DFT results

InAu$_2$Pd (P3m1, trigonal) by r2SCAN meta-GGA => calculated band gap 0.0 eV
TaTi$_5$ (P-62m, hexagonal), +1.2% uniaxial strain along [0001] by PBEsol+SOC => calculated band gap 0.0 eV
BiAuCa (P6$_3$/mmc, hexagonal) by rMS-RPBEl => calculated band gap 0.0 eV
C$_6$FI$_2$N$_3$O$_6$ (C2, monoclinic), +2% uniaxial strain along [001] by DFT-LDA => calculated band gap 1.9 eV
Au2CdSiS2Se2 (C2) by HSE06 hybrid DFT => calculated band gap 1.5 eV
PtTl2F6 (P-3m1), +3% uniaxial strain along [1-100] by HSE06 hybrid DFT => calculated band gap 3.9 eV
Te$_2$I (C2/m, monoclinic) by PBEsol+D3(BJ) (remark: doubtful: the gap is so narrow that the bands may be crossed or inverted) => calculated band gap 0.0 eV; vs experimental value: Te2I (phase not stated): band gap = 0.69 eV (single crystal, thermal gap from conductivity, electrical conductivity vs temperature)
CaAgAs (P63mc) by HSE06 hybrid DFT => calculated band gap 0.8 eV
BiPd$_6$Pb (Cmmm, orthorhombic), Cmmm order by vdW-DF2 => calculated band gap 0.0 eV
ordered GeSe$_{0.5}$Te$_{0.5}$ (Cm, monoclinic) by EV93 => calculated band gap 0.6 eV
Ti$_6$C$_3$S$_2$ (C2/m, monoclinic), -1% biaxial strain in the (100) plane by PBEsol+DMFT => calculated band gap 0.0 eV
Li3TaO4 (P-421m) by DD-r2SCANH => calculated band gap 6.9 eV; vs experimental value: Li3TaO4 (alloy, Fm-3m): band gap = 4.65 eV
HfMg$_2$GeO$_6$ (R3, rhombohedral), +2.4% uniaxial strain along [0001] by SCAN => calculated band gap 4.6 eV
ordered HgS$_{0.5}$Se$_{0.5}$ (R3m, rhombohedral), R3m order with 12% unlike pairs by HSE06 hybrid DFT => calculated band gap 0.0 eV
Zn2SiO4 (I-42d) by TPSS => calculated band gap 2.9 eV; vs experimental value: Zn2SiO4 (willemite, R-3): band gap = 5.4 eV
SnGe2SiSe8 (P-4), -0.5% biaxial strain in the (100) plane by PBEsol+D3 => calculated band gap 1.7 eV